| formula | symmetry | case | method | remark | result | measured |
|---|---|---|---|---|---|---|
| ScGaN2 | P4/mmm | - | DFT (PBEsol) | - | density 5.681 g/cm³; mean distance to the nearest neighbour 2.179 Å; lattice constant a 3.082 Å; lattice constant c 4.392 Å; mean distance from the Ga site to its 6 nearest neighbours 2.185 Å | - |
| B2 TiCu | - | - | DFT-LDA | doubtful: it includes the strain energy of another functional's geometry | energy relative to the C2/m structure -67.79 meV/atom | - |
| HfTi3O8 | Immm | +2.25% biaxial strain in the (001) plane | PET-OMat-S (machine-learned potential) | - | volume 11.6 Å³/atom | - |
| Ca2N | R-3m | - | r²SCAN+D3(BJ) | - | density 2.212 g/cm³; mean distance to the nearest neighbour 2.417 Å; lattice constant a 3.583 Å; lattice constant c 19.07 Å; mean distance from the Ca site to its 3 nearest neighbours 2.417 Å | a = 3.62 Å |